Calculated properties

GeHfO3 (Pm-3m, cubic), external pressure of 12 GPa
functional: DFT-PBEsol
mean atomic volume: 12.7 Å³ per atom

HgAl4As4Se (R3m, rhombohedral), using the HgGa4As4Se cell parameters
functional: BLYP
calculated band gap: 1.26 eV

V2MoO6 (P-31m, trigonal)
functional: PBEsol+DMFT
largest persistent d-electron local moment in the paramagnet: 1.407 Bohr magnetons
largest instantaneous d-electron local moment: 1.975 Bohr magnetons
mass enhancement m*/m: 3.305

MnTiF6 (R-3, rhombohedral)
functional: DFT-r2SCAN
calculated band gap: 1.77 eV

CrMo3C2N2 (P3m1, trigonal)
functional: DFT-HSE06
bulk modulus K: 391 GPa

GdVO4 (P4/nbm, tetragonal)
functional: PET-OMat-S (machine-learned potential)
mean atomic volume: 12.5 Å³ per atom
measured: GdVO4 (I41/amd): volume = 13.63 Å³/atom (diffraction)

C18H16Cl2N4O2S2 (P-1, triclinic)
functional: DFT (LDA)
remark: doubtful: it includes the strain energy of another functional's geometry
ΔH_f: -0.20 eV atom⁻¹

Na2AgP (Cmcm, orthorhombic)
functional: PET-OMAD-S (machine-learned potential)
Voigt–Reuss–Hill shear modulus: 17.04 GPa
Young's modulus (Voigt–Reuss–Hill average): 43.45 GPa
ν (Hill average): 0.275
polycrystalline longitudinal sound velocity: 3.896 km s⁻¹
v_t (polycrystal): 2.170 km s⁻¹
Debye temperature from elastic wave velocities: 259.9 K